Computed values

Compound & Symmetry & Case & experiment & Theory & Result \\
\hline
β-gallium oxide & - & -1.6% uniaxial strain along [100] & unstrained Ga2O3 (C2/m): volume 10.44 Å³/atom (273 K, diffraction) & r2SCAN meta-GGA & volume 10.5 Å³ per atom \\
Mo & Im-3m & +1.6% biaxial strain in the (111) plane, other dimensions held & Mo (Im-3m): product of resistivity and mean free path 7.7 10⁻¹⁶ Ω m² (film, 295 K, by Fuchs' model, Fuchs-Sondheimer fit of resistivity against thickness); unstrained Mo (Im-3m): plasma energy 7.46 eV (Drude fit by eye to infrared optical constants), plasma energy 5.78 eV (from infrared Drude fit, optical), plasma energy 7.5 eV & r2SCAN meta-GGA & density of states within about 0.2 eV of the Fermi level 0.577 states/eV per atom; mean Fermi velocity 8.148 10⁵ m/s; Drude plasma energy (mean over directions) 8.331 eV; Drude plasma energy (in the basal plane) 8.327 eV; Drude plasma energy (along c) 8.338 eV; resistivity times mean free path, ρλ (mean over directions) 6.520 10⁻¹⁶ Ω m² \\
Sn₂ZrSe₆ & R3̄ & - & - & rVV10 & lowest optical phonon at the zone centre (negative if imaginary) -26.35 cm⁻¹ \\
wurtzite-derived Mg₂PN₃ & - & - & band gap 5.3 eV (powder, N K-edge X-ray emission and absorption spectroscopy) & vdW-DF3-opt1 & theoretical band gap 3.68 eV \\